We ran revTPSS on C40 tantalum digermanide (-4.5% biaxial strain in the (10-10) plane) and found that its near-Fermi-level density of states (DOS, window half-width ≈ 0.2 eV) is 0.328 states/eV per atom.

We ran PBE+D3(BJ) on Hg2PBr (space group R3m) and found that its calculated VBM–CBM gap is 0.0 eV.

We ran PBE0@PBE on h-BN (space group P63/mmc) (-1% uniaxial strain along [11-20]) (remark: doubtful: the step to a band edge, which was taken from another method's bands, may not hold here) and found that its calculated VBM–CBM gap is 5.5 eV. When unstrained BN (hexagonal (α-BN), P63/mmc) is measured, the band gap is 6.0 eV (approximate).

When KNbO<sub>3</sub> (potassium niobate) (space group P4mm) (+1.6% uniaxial strain along [100]) is calculated with DFT-PBE, the E<sub>strain</sub> is 2.865 meV/atom and the uniaxial stress (+ tensile, − compressive) is 4.261 GPa.

When RbAgO (space group I4/mmm) (-1.5% biaxial strain in the (001) plane) is calculated with DFT-PBEsol, the electron band mass is 0.49 m0.

When ordered ZrS<sub>0.5</sub>Se<sub>1.5</sub> (space group P3m1) is calculated with PBE+D3(BJ), the C<sub>33</sub> is 48.51 GPa and the C<sub>44</sub> is 14.40 GPa.

When TaWNi<sub>3</sub>Cu (space group R3m) is calculated with DFT-PBEsol, the near-Fermi-level density of states (DOS, window half-width ≈ 0.2 eV) is 1.207 states/eV per atom.

We ran GW (G₀W₀@PBE) on beta-gallium nitride and found that its calculated VBM–CBM gap is 2.4 eV. Experiment gives it a band gap of 3.23 eV (cubic, 300 K).

When YGaAl<sub>2</sub>O<sub>6</sub> (space group R32) (R3 order with 75% unlike pairs) is calculated with DFT (r2SCAN) (remark: doubtful: it includes the strain energy of another functional's geometry), the total energy with respect to the R3 configuration with 100% unlike-atom pairs is 17.33 meV/atom.

We ran rigid-ion Morse (force field) on BaSnO<sub>3</sub> (barium stannate) (space group Imma) (+1.6% uniaxial strain along [001]) (remark: doubtful) and found that its V/N is 14 Å³/atom. In experiments on unstrained BaSnO3 (Pm-3m), the volume is 13.87 Å³/atom (diffraction).

When TaVNb<sub>2</sub>O<sub>10</sub> (space group P1) (-4.5% biaxial strain in the (010) plane) is calculated with MACE-MPA-0 (machine-learned potential), the V/N is 13 Å³/atom.

When AuMnC2O6 (space group R-3) (at 20 GPa) is calculated with DFT (LDA), the near-Fermi-level density of states (DOS, window half-width ≈ 0.2 eV) is 0.356 states/eV per atom, the spin polarization around the Fermi energy is -99.77 % and the largest local spin magnetic moment μ<sub>spin</sub> is 1.641 μB.

When NaCl-type indium monotelluride (at 2 GPa) is calculated with r²SCAN+D3(BJ), the V/N is 28 Å³/atom. In experiments on InTe (Fm-3m) at ambient pressure, the volume is 29.22 Å³/atom (diffraction).

We ran DFT-PBEsol on diamond cubic tin and found that its V/N is 35 Å³/atom. Measurements on it find a volume of 34.19 Å³/atom (diffraction).

We ran r²SCAN+rVV10 on tetragonal LaOBiS<sub>2</sub> (-0.75% uniaxial strain along [110]) and found that its electron band mass is 0.24 m0.

We ran PET-MAD-S 1.6 (machine-learned potential) on TiSiC<sub>2</sub> (space group P3m1) (+0.5% uniaxial strain along [0001]) and found that its V/N is 12 Å³/atom.